First-principles data

[MACE-MPA-0 (machine-learned potential)] Zn₂SnGeO₆ (space group R3): mean atomic volume = 11 Å3/atom
[MACE-MPA-0+D3(BJ) (machine-learned potential)] NaMnAs (space group P4/nmm): mean atomic volume = 18 Å3/atom [expt.: volume 20.87 Å³/atom (diffraction)]
[rev-vdW-DF2] TaWS4 (space group P-6m2): density = 7.316 g cm⁻³, avg. NN distance r_NN = 2.445 Å, lattice parameter a = 3.245 Å, lattice parameter c = 12.27 Å, ⟨d⟩ from the S site to its 3 NNs = 2.445 Å
[PBE] VSiCSn (space group P3m1): formation enthalpy = 0.7 eV per atom
[PBEsol] ScAlNb2O8 (space group C222) (remark: doubtful): hole effective mass (harmonic mean over directions) = 3.609 m₀
[LDA] molybdenum disilicide (MoSi₂) (space group Fm3̄m): average DOS within approximately ±0.2 eV of the Fermi level = 0.768 states/eV per atom, average band velocity magnitude at E_F = 4.565 10⁵ m/s, total energy with respect to the P6222 structure = 841.5 meV atom⁻¹
[SevenNet-0 (machine-learned potential)] MgZnSe2 (space group Cm): bulk modulus = 50 GPa
[PET-MAD-S 1.6 (machine-learned potential)] Ga₃InSb₄ (space group P3m1): G_Hill = 26.98 GPa, Young's modulus (Voigt–Reuss–Hill average) = 67.77 GPa, elastic constant C11 = 85.25 GPa, elastic constant C12 = 29.80 GPa, elastic constant C13 = 21.39 GPa, elastic constant C33 = 100.8 GPa